DFT results

tetragonal SnInCu<sub>2</sub>Au<sub>2</sub> (I4mm, tetragonal); r2SCAN (remark: without LO-TO splitting); highest optical phonon frequency at Γ 172 cm-1
triclinic BaBSe<sub>3</sub> (P1, triclinic); AM05; m<sub>e</sub>* 0.97 m0
orthorhombic Mo<sub>3</sub>TaW<sub>2</sub> (Cmm2, orthorhombic); PBEsol; bulk resistivity at room temperature 5.8 uOhm cm
tetragonal Pt<sub>2</sub>IrTi (P4/mmm, tetragonal); SCAN; density of states within about 0.2 eV of the Fermi energy 0.485 states/eV per atom; average Fermi velocity 4.651 10⁵ m/s
LiGaSn2O6 (R3); r2SCAN; density 6.264 g/cm³; mean NN distance 1.971 Å; unit-cell parameter a 5.179 Å; lattice constant c 14.04 Å; mean bond length between the Ga site and its 6 nearest neighbours 2.002 Å
tetragonal MoGeSi (I4mm, tetragonal); MACE-MPA-0 (machine-learned potential); cell volume per atom 14.5 A^3/atom
tetragonal CdMgTe<sub>2</sub> (P-4m2, tetragonal); B3PW91 (remark: doubtful: it includes the strain energy of another functional's geometry); mixing energy relative to CdTe and MgTe in the F-43m structure 1.440 meV per atom
antifluorite dicalcium stannide; r2SCAN (remark: without LO-TO splitting); highest optical phonon frequency at Γ 176 cm-1
Sc2Ti4C3 (C2/m), on the lattice of Zr4Sc2C3; HSE06 (remark: without LO-TO splitting); highest optical phonon frequency at Γ 540 cm-1
triclinic Sn<sub>3</sub>Zn<sub>4</sub>GeN<sub>8</sub> (P1, triclinic); TM; direction-averaged hole mass m<sub>h</sub> (harmonic mean) 0.240 m0
RbZnSbI6 (P312); PBEsol; single-crystal elastic constant C33 9.20 GPa; single-crystal elastic constant C44 4.38 GPa; Poisson's ratio (Hill) 0.331; longitudinal acoustic velocity (polycrystalline average) 1.931 km/s; transverse wave speed c<sub>T</sub> in a polycrystalline solid 0.970 km/s; Debye temperature Θ<sub>D</sub> from the average sound velocity 91.85 K
MgSe2 (R-3m), +3.6% biaxial strain in the (0001) plane; HSE06; cell volume per atom 26.2 A^3/atom
CaMnF6 (R-3), +1.5% biaxial strain in the (0001) plane; WC; largest atomic spin magnetic moment 2.649 μ_B
trigonal arsenic triselenide (P-3m1, trigonal); mBJ; calculated minimum direct energy gap 0.909 eV; vs lab value: As2Se3 (phase not stated): smallest direct gap = 2.0 eV (single crystal, 300 K, optical absorption)
monoclinic Ag<sub>2</sub>Pd<sub>3</sub>Ni<sub>5</sub> (C2, monoclinic); PBEsol+SOC; net magnetization 0.37 μB per atom
tetragonal Ti<sub>2</sub>W<sub>5</sub>Ta (I4/mmm, tetragonal); EAM (force field); cell volume per atom 16.5 A^3/atom
cubic AlRhIrMg (F-43m, cubic); PBEsol (remark: without LO-TO splitting); highest optical phonon frequency at Γ 357 cm-1
B1 lead sulfide; LDA (remark: without LO-TO splitting); highest optical phonon frequency at Γ 77 cm-1; vs lab value: highest zone-centre phonon = 65.04 cm⁻¹ (300 K, zone-centre TO phonon)
orthorhombic AlAg (Pmma, orthorhombic); PBEsol; unit-cell parameter a 4.751 Å; unit cell dimension b 2.819 Å; lattice constant c 4.808 Å; density 6.953 g/cm³; mean NN distance 2.783 Å
trigonal Ga<sub>3</sub>AlN<sub>2</sub>P<sub>2</sub> (P3m1, trigonal); MACE-MPA-0 (machine-learned potential); lowest zone-center optical phonon frequency (negative if imaginary) 65.18 cm-1
monoclinic Cd<sub>3</sub>BeSe<sub>2</sub>Te<sub>2</sub> (C2, monoclinic); PBEsol; mean bond length at the Be site for 4-fold coordination 2.346 Å; mean bond length at the Cd site for 4-fold coordination 2.721 Å
hexagonal Al<sub>3</sub>IrMg<sub>2</sub> (P6<sub>3</sub>/mmc, hexagonal); PBEsol; lowest zone-center optical phonon frequency (negative if imaginary) 84.56 cm-1; ρ<sub>ab</sub> (phonon-limited, 300 K) 32.66 uOhm cm; 300 K lattice-scattering resistivity along c 18.60 uOhm cm; total EPC strength λ 0.510; electronic MFP λ<sub>e</sub> (T = 300 K) 6.088 nm
orthorhombic Si<sub>7</sub>C (Pmm2, orthorhombic), on the lattice of Ge7C; PBEsol; lowest zone-center optical phonon frequency (negative if imaginary) 140.6 cm-1
hexagonal IrYP (P-62m, hexagonal); HSE06; calculated electronic band gap 0.00 eV
rhombohedral PtTe (R-3m, rhombohedral), +1.2% uniaxial strain along [1-100]; HSE06+D3(BJ); calculated electronic band gap 0.00 eV; vs lab value: unstrained PtTe (R-3m): band gap = 0 eV (a metal, no gap)
orthorhombic AuCs<sub>4</sub>Br<sub>3</sub> (Cmmm, orthorhombic); LDA (VWN); calculated electronic band gap 3.24 eV
orthorhombic ScY<sub>2</sub>N<sub>3</sub> (Immm, orthorhombic); HSE06; unit-cell parameter a 3.357 Å; unit cell dimension b 4.778 Å; lattice constant c 10.09 Å; density 5.433 g/cm³; mean NN distance 2.340 Å; mean bond length at the Sc site for 6-fold coordination 2.338 Å
monoclinic K<sub>2</sub>H<sub>2</sub>Se (C2/c, monoclinic); PBEsol+SOC; cell volume per atom 22.1 A^3/atom
CrAlH6 (R-3); r2SCAN (remark: without LO-TO splitting); highest optical phonon frequency at Γ 2030 cm-1
tetragonal Cr<sub>8</sub>NbTa<sub>3</sub> (P-4m2, tetragonal); PET-OMat-S (machine-learned potential); lowest zone-center optical phonon frequency (negative if imaginary) 109.2 cm-1
CrRh4CuGa2 (P4/mmm), at 7.5 GPa; HSE06; density of states within about 0.4 eV of the Fermi energy 0.255 states/eV per atom; largest atomic spin magnetic moment 2.958 μ_B
trigonal In<sub>2</sub>NiZr<sub>3</sub> (P-3m1, trigonal); LDA; ΔE<sub>f</sub> -0.20 eV per atom